monoclinic HfMnPb2Si2 (hafnium manganese lead silicide) (C2/m) | DFT (PBEsol) | density 9.732 g/cm³ | mean distance to the nearest neighbour 2.702 Å | lattice constant a 9.232 Å | lattice constant b 3.643 Å | lattice constant c 7.457 Å | β of the conventional cell 106.7 °
EuZnBr4 (I41/a) | PBE+U | largest spin moment on one atom 6.740 μB
ScAg2Al (Fm-3m) | PET-MAD-S 1.6 (machine-learned potential) | volume 17.7 Å³/atom; vs experiment: volume = 17.68 Å³/atom (diffraction)
monoclinic Pb3CdSe4 (lead cadmium selenide) (C2/m), -1.5% biaxial strain in the (100) plane | PBE0@PBE | theoretical band gap 1.62 eV
monoclinic SnPtS4 (tin platinum sulfide) (P2/m), +2% biaxial strain in the (100) plane | DFT (PBE) (remark: doubtful: it includes the strain energy of another functional's geometry) | energy relative to the unstrained cell 2.309 meV/atom
TaWRu3Co3 (P4mm) | SCAN | density of states within about 0.2 eV of the Fermi level 0.725 states/eV per atom
tetragonal BaNiS2 (barium nickel sulfide) (P4/nmm) | DFT (PBEsol) | volume 20.6 Å³/atom; vs experiment: volume = 21.82 Å³/atom (diffraction)
TaVN2 (P3m1) | WC | density of states within about 0.4 eV of the Fermi level 0.558 states/eV per atom
hexagonal WS2 (tungsten sulfide) (P63/mmc), +2.4% biaxial strain in the (0001) plane | PBE+D3(BJ) | volume 18.1 Å³/atom; vs experiment: unstrained WS2 (P63/mmc): volume = 17.68 Å³/atom (diffraction)
monoclinic O2Zr, at 4 GPa | rigid-ion Morse (force field) | volume 11.5 Å³/atom; vs experiment: O2Zr (P21/c) at ambient pressure: volume = 11.88 Å³/atom (diffraction)
monoclinic ordered Sn0.5Si0.5O2 (P2), +0.8% biaxial strain in the (100) plane | rigid-ion Morse (force field) | energy relative to the unstrained cell 0.339 meV/atom | mean in-plane stress, positive in tension 0.472 GPa
monoclinic Al5CoCuIrNi2 (Pm) | DFT (PBE) | net magnetic moment 0.03 μB/atom